Nb4WGe3 (space group I4/mcm, no. 140) | DFT-PBEsol | density of states within about 0.4 eV of the Fermi energy: 0.550 states/eV per atom | Hill-averaged shear modulus G_H: 111.5 GPa | VRH-averaged elastic modulus E: 283.9 GPa | elastic stiffness constant C11: 391.6 GPa | elastic stiffness constant C12: 141.1 GPa | elastic stiffness constant C13: 112.3 GPa
Mn4PdNi5 (space group Pmmm, no. 47) | hybrid DFT (HSE06) (remark: doubtful: it relaxed to a cell whose proportions differ from the given one's by over 8%) | ΔH_f: -0.39 eV/atom
ordered In0.5Ga0.5Sb(110) surface (space group Pmc21, no. 26), 11.6 Å film | DFT-PBEsol | valence band maximum below the vacuum level: 4.52 eV
Be2ZnSe3 (space group Cc, no. 9) | DFT (r2SCAN) | calculated bandgap: 3.12 eV
Zr2Pt3Si4(110) surface (space group Cmce, no. 64), 10.1 Å film | DFT (r2SCAN) | E_surf: 1.44 J/m²
Ba2Sr7 (space group P-31m, no. 162), neutral barium vacancy, 27-atom cell, Sr-rich | r2SCAN+D4 (remark: doubtful: the cells may be in different spin or electronic states, so their differences needn't come from the stated change) | formation energy: 0.37 eV
indium bismuthide(101) surface (space group P4/nmm, no. 129), 13.8 Å film | DFT-PBEsol | E_surf: 0.39 J/m²
orthorhombic lanthanum gallate, substitutional scandium on the lanthanum site, 1 in 8 | DFT-PBEsol | a-axis length: 5.495 Å | cell parameter along the b axis: 7.739 Å | lattice parameter c: 5.453 Å | ⟨d_NN⟩ (dopant site, 8-fold coordination): 2.399 Å | ΔV/V (per-atom volumes): -1.252 %
CrRhAs (space group P-62m, no. 189) | MACE-MPA-0 (machine-learned potential) (remark: not the ground state) | cell volume per atom: 15.1 Å^3/atom; vs experiment: volume = 14.58 Å³/atom (diffraction)
Sc4Zr (space group I4/m, no. 87) | PET-OMAD-S (machine-learned potential) (remark: without LO-TO splitting) | ω_max(Γ): 203 1/cm
TiSn2PtSe8 (space group P2/m, no. 10) | BEEF-vdW | density of states within about 0.4 eV of the Fermi energy: 0.311 states/eV per atom
Hf2NbCN2 (space group I4mm), (100) surface, 9.5 Å film | vdW-DF3-opt1 | density of states within about 0.2 eV of the Fermi energy: 0.453 states/eV per atom